Computed values

PET-OMat-S (machine-learned potential) gives Hf2ZrTiO8 (P-4m2) a volume of 11 Å³/atom.
PET-OMAD-S+D3(BJ) (machine-learned potential) predicts that ZrHf2S6 (#164) ((0001) in-plane biaxial strain of -2.25%) has a volume of 20 Å³/atom.
MACE-MPA-0+D3(BJ) (machine-learned potential) gives ZrHfSrBaO6 (#10) (external pressure of 6 GPa) a volume of 14 Å³/atom.
PBE gives Sn2FeDy (#63) a volume of 22 Å³/atom.
PBE+D3(BJ) predicts that Li2TeO3 (lithium tellurite) (#15) ((001) in-plane biaxial strain of -1.2%) has a volume of 13 Å³/atom. Experiment gives unstrained Li2TeO3 (C2/m) a volume of 27.53 Å³/atom (diffraction).
LDA gives RbOH (rubidium hydroxide) (#11) a volume of 15 Å³/atom.
MACE-MPA-0 (machine-learned potential) predicts that CO2 (carbon dioxide) (#46) ((010) in-plane biaxial strain of +2%) has a volume of 10 Å³/atom. Experimentally, unstrained CO2 (Pa-3) has a volume of 14.82 Å³/atom (150 K, diffraction).
vdW-DF2 predicts that Ga5P3As2 (#160) has a volume of 24 Å³/atom.
PBE predicts that GaIn3N4 (#156) ((0001) in-plane biaxial strain of +2%) has a volume of 15 Å³/atom.
PBE predicts that D022 Ga3Nb has a volume of 16 Å³/atom. In experiments on it, the volume is 15.69 Å³/atom (diffraction).
WC predicts that PbHg2Se2Te (#71) has a volume of 26 Å³/atom.
WC predicts that PtCu6 (R-3m) (at 10 GPa) has a volume of 12 Å³/atom.
PBE+D3(BJ) gives Mo2S3Te (#156) a volume of 19 Å³/atom.
r²SCAN predicts that SrFe2TiO6 (P4/mmm) has a volume of 11 Å³/atom.
LDA predicts that CSi7 (#156) (external pressure of 1.5 GPa) has a volume of 17 Å³/atom.
MACE-MPA-0 (machine-learned potential) predicts that wurtzite BeSe (P63mc) has a volume of 18 Å³/atom.